r²SCAN predicts that Ca4 N1 Pt1 in C2/c has a mean atomic volume of 25 Å³/atom. r²SCAN gives Cr1 Nb1 V1 in Imma a mean atomic volume of 14 Å³/atom. r²SCAN gives Hf5RuZn4 in P4/mmm a mean atomic volume of 17 Å³/atom. r²SCAN+rVV10 gives CaSnBi2 in P4/mmm a mean atomic volume of 30 Å³/atom. r²SCAN predicts that Ce2AsON in P3m1 has a mean atomic volume of 18 Å³/atom. r²SCAN predicts that CaNi3B2 in P6/mmm has a mean atomic volume of 11 Å³/atom. r²SCAN+U predicts that Eu1 Fr1 O8 W2 in C2/c has a mean atomic volume of 14 Å³/atom. r²SCAN gives Cr1 In2 Ni9 in P4/mmm a mean atomic volume of 12 Å³/atom. r²SCAN gives Ag1 F6 Na2 Sc1 in R3 a mean atomic volume of 14 Å³/atom. r²SCAN+rVV10 gives AlNb4Te4Se4 in F-43m a mean atomic volume of 25 Å³/atom. r²SCAN gives Al2 Mg1 Pt2 Sr1 in P-3m1 a mean atomic volume of 20 Å³/atom. r²SCAN gives La1 Mg1 Sn6 in P4/mmm a mean atomic volume of 27 Å³/atom. r²SCAN gives Sc3 Y4 in R-3 a mean atomic volume of 30 Å³/atom. r²SCAN+rVV10 predicts that Cl6 Ga1 Pa1 Tl1 in P-31c has a mean atomic volume of 33 Å³/atom. r²SCAN gives Ge (germanium) in I4/mmm a mean atomic volume of 24 Å³/atom. Experimentally, Ge (Fd-3m) has a volume of 22.63 Å³/atom (diffraction). r²SCAN gives Al1 Pd5 Y1 in P4/mmm a mean atomic volume of 17 Å³/atom. r²SCAN predicts that Ir4 Si3 Y2 Zn1 in P-4m2 has a mean atomic volume of 17 Å³/atom. r²SCAN predicts that Ge1 O6 Pa1 Sc1 in P-31c has a mean atomic volume of 12 Å³/atom. r²SCAN gives Cu1 Ge2 O6 Zn1 in C2/c a mean atomic volume of 11 Å³/atom. r²SCAN+rVV10 gives TlAcCl in R-3m a mean atomic volume of 31 Å³/atom. r²SCAN gives CaPdVO5 in P-1 a mean atomic volume of 13 Å³/atom. r²SCAN gives Cr4 Ir2 Rh3 in C2/m a mean atomic volume of 14 Å³/atom. r²SCAN+rVV10 gives C12H14Cl4N2Pt in P-1 a mean atomic volume of 11 Å³/atom. Measurements on it find a volume of 11.15 Å³/atom (173 K, diffraction). r²SCAN gives Ni9 Sc2 Sr1 in R-3m a mean atomic volume of 14 Å³/atom.